Calculated properties

Mn$_2$SnF$_6$ (P$\bar{3}$1m), neutral missing fluorine atom, 27-atom cell by hybrid DFT (HSE06) -> computed largest gap near E$_F$ 1.785 eV, computed energy gap between occupied and unoccupied states 1.632 eV, total magnetic moment per cell 29 μB, maximum local spin moment 4.438 μB
Zn$_2$In$_2$O$_5$ (R3m), selenium substitutional on oxygen (site 5 of 5), 1 in 20 by DFT (r2SCAN) -> computed largest gap near E$_F$ 0.835 eV, computed energy gap between occupied and unoccupied states 0.835 eV; vs experiment: Zn2In2O5 (phase not stated): band gap = 2.9 eV (3.6e+20 carriers per cm³)
ilmenite-type calcium stannate, gadolinium substitutional on calcium, 12.5% Gd by hybrid DFT (HSE06) -> computed largest gap near E$_F$ 4.439 eV, computed energy gap between occupied and unoccupied states 0.000 eV; vs experiment: undoped CaSnO3 (R-3): band gap = 4.4 eV (powder, optical absorption)
W2SSeTe2 (P3m1) by ωB97X -> computed largest gap near E$_F$ 4.376 eV, computed energy gap between occupied and unoccupied states 4.376 eV
K2RuF2Cl4 (C2/m), neutral Ru interstitial, 36-atom cell by DFT (r2SCAN) -> computed largest gap near E$_F$ 0.323 eV, computed energy gap between occupied and unoccupied states 0.000 eV
ordered Ta$_{0.5}$Nb$_{1.5}$O$_5$ (P1) by HISS -> computed largest gap near E$_F$ 4.527 eV, computed energy gap between occupied and unoccupied states 4.527 eV
Ga$_2$AlAs$_3$ (Cc), tin substitutional on arsenic (site 3 of 3), 1 in 24 by MS-PBEl -> computed largest gap near E$_F$ 0.872 eV, computed energy gap between occupied and unoccupied states 0.000 eV
AgHg2AlTe4 (I-42m), Ga substituting for Hg, 1 in 8 by sX-LDA -> computed largest gap near E$_F$ 0.494 eV, maximum local spin moment 0.081 μB
15R-SiC (R3m), Ir substituting for Si (site 2 of 5), 1 in 20 by DFT (r2SCAN) (remark: doubtful) -> computed largest gap near E$_F$ 0.741 eV; vs experiment: undoped SiC (15R, R3m): band gap = 3.02 eV (0 K, indirect)
o-lutetium manganite by hybrid DFT (HSE06) (remark: doubtful) -> computed largest gap near E$_F$ 1.928 eV; vs experiment: LuMnO3 (P63cm): band gap = 1.1 eV (single crystal, onset of optical conductivity)
HfSn$_4$S$_2$Se$_8$ (P3m1) by rVV10 -> computed largest gap near E$_F$ 0.348 eV, computed energy gap between occupied and unoccupied states 0.348 eV
lithium hydroxide (LiOH) (P4/nmm), neutral oxygen self-interstitial, 48-atom cell by DSH -> computed largest gap near E$_F$ 9.032 eV, computed energy gap between occupied and unoccupied states 9.032 eV
PbSn$_3$S$_4$ (Pm), neutral missing tin atom (site 1 of 3), 32-atom cell by DFT (LDA) -> computed largest gap near E$_F$ 0.716 eV, computed energy gap between occupied and unoccupied states 0.000 eV
hexagonal germanium selenide by hybrid DFT (HSE06) -> computed largest gap near E$_F$ 0.279 eV, computed energy gap between occupied and unoccupied states 0.279 eV; vs experiment: GeSe (P63mc): optical gap = 0.5 eV (nanostructure, doped, 295 K, synchrotron FTIR absorbance)
MnCr$_2$SnO$_6$ (R3), nickel substitutional on chromium (site 2 of 2), 1 in 8 by DFT (r2SCAN) (remark: doubtful) -> computed largest gap near E$_F$ 1.448 eV
Mg3BN3 (P63/m) by hybrid DFT (HSE06) -> computed largest gap near E$_F$ 3.242 eV, computed energy gap between occupied and unoccupied states 3.242 eV
ordered AlP$_{0.6}$Sb$_{0.4}$ (Imm2), neutral antisite aluminum on the phosphorus sublattice (site 2 of 2), 50-atom cell by hybrid DFT (HSE06) (remark: doubtful: the moment doesn't fit the electron count, so bands are partly filled on this k-mesh) -> computed largest gap near E$_F$ 0.479 eV, computed energy gap between occupied and unoccupied states 0.000 eV, total magnetic moment per cell 1.25 μB, maximum local spin moment 0.182 μB
CsLiMgS2 (I-4m2) by optPBE-vdW -> computed largest gap near E$_F$ 3.467 eV, computed energy gap between occupied and unoccupied states 3.467 eV
Na$_2$NiFeF$_7$ (Imma), neutral krypton interstitial, 44-atom cell by hybrid DFT (HSE06) (remark: not the ground state) -> computed largest gap near E$_F$ 3.218 eV, computed energy gap between occupied and unoccupied states 3.218 eV, total magnetic moment per cell 28 μB, maximum local spin moment 4.243 μB
SrGeP$_2$ (I$\bar{4}$2d), barium substitutional on strontium, 1 in 8 by hybrid DFT (HSE06) -> computed largest gap near E$_F$ 1.342 eV, computed energy gap between occupied and unoccupied states 1.342 eV
cubic barium disilicide by hybrid DFT (HSE06) -> computed largest gap near E$_F$ 0.364 eV, computed energy gap between occupied and unoccupied states 0.364 eV; vs experiment: BaSi2 (orthorhombic): band gap = 1.3 eV (polycrystal, resistivity vs temperature)
ilmenite cadmium metastannate, manganese substitutional on tin, 1 in 8 by hybrid DFT (HSE06) -> computed largest gap near E$_F$ 2.885 eV, computed energy gap between occupied and unoccupied states 2.885 eV, total magnetic moment per cell 3 μB, maximum local spin moment 2.821 μB; vs experiment: undoped CdSnO3 (ilmenite, R-3): band gap = 3.07 eV
ordered ZnS$_{0.625}$Se$_{0.375}$ (Pmm2), neutral missing selenium atom (site 2 of 2), 32-atom cell by HSE12s -> computed largest gap near E$_F$ 2.225 eV, computed energy gap between occupied and unoccupied states 2.225 eV
BPSe$_4$ (I$\bar{4}$), neutral phosphorus self-interstitial, 30-atom cell by WC (remark: doubtful) -> computed largest gap near E$_F$ 0.859 eV
MgSc2MoO6 (R3), Bi substituting for Mg, 1 in 4 by hybrid DFT (HSE06) (remark: doubtful: the cell isn't fully relaxed) -> computed largest gap near E$_F$ 1.714 eV, computed energy gap between occupied and unoccupied states 1.714 eV, total magnetic moment per cell 9 μB, maximum local spin moment 1.857 μB
La$_2$PbSnO$_6$ (R3), neutral missing tin atom, 40-atom cell by hybrid DFT (HSE06) -> computed largest gap near E$_F$ 1.931 eV, computed energy gap between occupied and unoccupied states 1.931 eV
TlInBr$_3$ (R3), cadmium substitutional on indium (site 2 of 2), 1 in 6 by DFT (r2SCAN) (remark: doubtful: the moment doesn't fit the electron count, so bands are partly filled on this k-mesh) -> computed largest gap near E$_F$ 0.464 eV, computed energy gap between occupied and unoccupied states 0.000 eV
Pb$_7$SnS$_6$Se$_2$ (P$\bar{1}$), neutral oxygen interstitial, 32-atom cell by hybrid DFT (HSE06) -> computed largest gap near E$_F$ 0.711 eV, computed energy gap between occupied and unoccupied states 0.711 eV
BaCuBiTe$_3$ (P$\bar{1}$), neutral antisite copper on the bismuth sublattice, 36-atom cell by hybrid DFT (HSE06) -> computed largest gap near E$_F$ 1.304 eV, computed energy gap between occupied and unoccupied states 0.000 eV
CsTlZn2Sb2 (P-3m1), neutral Zn vacancy, 24-atom cell by r2SCAN+rVV10 (remark: doubtful: the moment doesn't fit the electron count, so bands are partly filled on this k-mesh) -> computed largest gap near E$_F$ 0.293 eV, computed energy gap between occupied and unoccupied states 0.000 eV
Hf$_3$N$_2$O$_3$ (Cm) by GW (G0W0 from r2SCAN) -> computed largest gap near E$_F$ 4.566 eV, computed energy gap between occupied and unoccupied states 4.566 eV
NaCN4H3O (Pmma), B substituting for C, 1 in 4 by HSE06+D3 -> computed largest gap near E$_F$ 2.961 eV, computed energy gap between occupied and unoccupied states 1.858 eV, total magnetic moment per cell 1 μB, maximum local spin moment 0.152 μB